DFT results

| Crystal | Space group | Method | Remark | Result | measured |
|---|---|---|---|---|---|
| Al₂NiSi | P6₃/mmc, no. 194 | DFT (LDA) | - | volume 13.6 Å³ per atom | - |
| Hf₂NiS₄ | Cm, no. 8 | N12 | - | formation energy -1.32 eV per atom | - |
| TiNbAl6 | P4/mmm | DFT-PBEsol | - | volume 15.6 Å³ per atom | - |
| Cs2NaRhI4Br2 | C2/m | DFT-PBEsol | - | lowest optical phonon at the zone centre (negative if imaginary) 24.03 cm⁻¹; mean electronic relative permittivity 4.127; long-wavelength refractive index (mean over directions) 2.031 | - |
| InGa₄P₅ | I-4m2, no. 119 | DFT-r2SCAN | - | formation energy -0.48 eV per atom | - |
| alpha-VIr | Cmmm, no. 65 | DFT-HSE06 | - | formation energy -0.73 eV per atom | - |
| ZnAl₂Se₄ | I-42m, no. 121 | DFT-PBEsol | - | volume 23.4 Å³ per atom | ZnAl2Se4 (I-4): volume = 23.58 Å³/atom (diffraction) |
| In₃Al₃P₅As | P3m1, no. 156 | DFT-PBEsol | doubtful | electron effective mass 0.16 electron masses | - |
| Ca₄NBiTe | Cmcm, no. 63 | PET-OMat-S (machine-learned potential) | - | shear modulus (Hill average) 28.42 GPa; Young's modulus (Hill average) 69.75 GPa; Poisson's ratio (Hill average) 0.227; longitudinal speed of sound in a polycrystal 4.235 km/s; transverse speed of sound in a polycrystal 2.516 km/s; elastic Debye temperature 276.5 K | - |
| CsBrCl₂ | P6₃/mmc, no. 194 | DFT-r2SCAN | - | density 2.296 g/cm³; mean distance to the nearest neighbour 2.690 Å; lattice constant a 5.758 Å; lattice constant c 14.29 Å; mean distance from the Cs site to its 6 nearest neighbours 3.521 Å | - |
| Rb₃K₃TeS₂Se₃ | R3, no. 146 | DFT-HSE06 | - | volume 37.7 Å³ per atom | - |
| MgZrPdCu | F-43m, no. 216 | DFT-PBEsol | - | bulk modulus 122 GPa | - |